First-principles data

crystal; symmetry; case; method; calculated band-gap energy [eV]; observed
magnesium titanium tin oxide Mg₄TiSnO₈; No. 2; -1% isotropic strain within the (001) plane; HSE06; 4.3; -
ordered GaSe₀.₂₅S₀.₇₅; No. 1; -; HSE06+D3; 2.4; -
Sn₃PtS₆Se₂; No. 156; -; PBE0; 1.7; -
Hf-Mn-Cu compound HfMn₂Cu; No. 123; -; HSE06; 0.0; -
LaAgSbF; No. 129; -; v2-sregTM; 0.0; -
CaMg2Pt; Cmcm; -; vdW-DF2; 0.0; -
wolframite-type GaTaO₄; -; -; HSE06; 5.1; band gap = 4.61 eV (powder, diffuse reflectance)
Bi₈O₈Te₃S; No. 123; under +3% shear between [110] and [001]; HSE06; 0.3; -
iron copper silicide FeCuSi; No. 63; pressure: 8 GPa; PBEsol+DMFT; 0.0; -
Pd-Ni compound PdNi₃; No. 44; spin polarization neglected; PBEsol; 0.0; -
strontium magnesium silicide SrMgSi; No. 62; +2% [100] uniaxial strain, lateral dimensions fixed; revM11; 4.4; -
potassium iridium sulfide KIrS₂; No. 164; -; mBJ; 2.1; -
tin sulfide SnS; No. 194; -; HSE12s; 0.0; SnS (Pnma): band gap = 1.09 eV (300 K, indirect)
TiNi5Cu2; I4/mmm; +0.8% biaxial strain in the (001) plane; HSE12; 0.0; -
Sr-Ir-Pt compound Sr₂IrPt; No. 160; lattice parameters set to Sr₂IrNi values; LDA; 0.0; -
Nb2W2CN2; C2; Imm2 order; HSEsol; 0.0; -